Computed values

Ca-Bi compound CaBi2 (space group Cmcm) / AM05 / formation energy -0.6 eV per atom
lead zinc sulfide PbZnS2 (space group Cm) / DFT (r2SCAN) (remark: doubtful: it includes the strain energy of another functional's geometry) / formation energy -0.6 eV per atom
Ca-Zr-Ga-Pb compound CaZrGa2Pb2 (space group Amm2) / DFT-PBE / formation energy -0.2 eV per atom
magnesium zinc oxide MgZn4O5 (space group Cm) / PBE+D3 (remark: doubtful: it includes the strain energy of another functional's geometry) / formation energy -1.7 eV per atom
niobium arsenide NbAs (space group I4_1md) / TPSS (remark: doubtful: it includes the strain energy of another functional's geometry) / formation energy -0.7 eV per atom
lead nickel tungsten oxide Pb2NiWO6 (space group Fm-3m) / SCAN / formation energy -1.7 eV per atom
Ni6Al7In2 (space group R3) / DFT-PBEsol (remark: doubtful: it includes the strain energy of another functional's geometry) / formation energy -0.5 eV per atom
tantalum silicide Ta2Si (space group I4/mcm) / DFT-PBE (remark: doubtful: it includes the strain energy of another functional's geometry) / formation energy -0.6 eV per atom [expt.: formation enthalpy = -30 kcal/mol (298 K)]
Sb4SeTe5 (space group C2/m), sheet, 1 layer / rev-vdW-DF2 / formation energy -0.1 eV per atom
ZnGeAsP (space group I2_12_12_1) / DFT-PBEsol (remark: doubtful: it includes the strain energy of another functional's geometry) / formation energy -0.2 eV per atom
barium strontium zirconium oxide BaSrZr2O6 (space group Fm-3m) / DFT-PBE (remark: doubtful: it includes the strain energy of another functional's geometry) / formation energy -3.4 eV per atom
wurtzite InN (space group P6_3mc) / PET-OMat-S (machine-learned potential) / formation energy 0.0 eV per atom [expt.: formation enthalpy = -4.2 kcal/mol (298 K)]
tetragonal perovskite ZrSrO3 / DFT (r2SCAN) / formation energy -3.6 eV per atom [expt.: ZrSrO3 (Pnma): formation enthalpy = -1767.3 kJ/mol (298 K)]
Fe-Ir-In compound Fe3Ir4In (space group Pmmm) / SevenNet-l3i5 (machine-learned potential) (remark: doubtful: it relaxed to a cell whose proportions differ from the given one's by over 8%) / formation energy 0.0 eV per atom
Ti-Co-Ni-Al compound TiCoNi2Al2 (space group Amm2) / DFT (r2SCAN) / formation energy -0.4 eV per atom
lautite (CuAsS) (space group Pnma) / PET-OMat-S (machine-learned potential) / formation energy -0.2 eV per atom [expt.: formation enthalpy = -64.3 kJ/mol (at 298 K, by electromotive force measurements)]
L10 GaTi / DFT-PBE (remark: doubtful: it includes the strain energy of another functional's geometry) / formation energy -0.5 eV per atom
SnGeS2Se2 (space group P2/m), 2D form, layer number N = 1 / r2SCAN+D3(BJ) (remark: doubtful: it includes the strain energy of another functional's geometry) / formation energy -0.3 eV per atom
WNbTe3S, 2D form / r2SCAN+rVV10 (remark: doubtful: it includes the strain energy of another functional's geometry) / formation energy -0.4 eV per atom
In5Ga3Te2Se2S4 (space group P3m1) / PET-OMAD-S+D3(BJ) (machine-learned potential) / formation energy -0.4 eV per atom
TiSiO4 (space group P2_1) / MACE-MPA-0 (machine-learned potential) / formation energy -3.0 eV per atom
WHfCN (space group P3m1) / SevenNet-0 (machine-learned potential) / formation energy -0.6 eV per atom
4Hb-TaSe2 (space group P6_3/mmc) / PBE+D3(BJ) / formation energy -0.8 eV per atom
copper tin oxide CuSnO2 (space group P4mm) / DFT (LDA) (remark: doubtful: it includes the strain energy of another functional's geometry) / formation energy -1.0 eV per atom
ZrHf3P4I4 (space group P3m1) / MACE-MPA-0+D3(BJ) (machine-learned potential) / formation energy -0.9 eV per atom
barium yttrium tantalum oxide Ba2YTaO6 (space group Fm-3m) / revPBE (remark: doubtful: it includes the strain energy of another functional's geometry) / formation energy -3.0 eV per atom
Zn4Mg4TeSe7 (space group Pm) / PET-OMat-S+D3(BJ) (machine-learned potential) / formation energy -0.9 eV per atom
Ag2GeS3 (space group Cmc2_1) / DFT-PBE / formation energy -0.2 eV per atom [expt.: formation enthalpy = -198 kJ/mol (298 K, EMF)]
NiAsSe (space group P213) / DFT-PBE / formation energy -0.3 eV per atom
Al2GaAsSb2 (space group Imm2) / DFT-PBE (remark: doubtful: it includes the strain energy of another functional's geometry) / formation energy -0.2 eV per atom
titanium niobium silicide Ti7Nb3Si6 (space group P-62m) / SCAN (remark: doubtful: it includes the strain energy of another functional's geometry) / formation energy -0.7 eV per atom
Au-Cu-Sn compound AuCuSn2 (space group P-3m1) / PET-OMat-S (machine-learned potential) / formation energy -0.1 eV per atom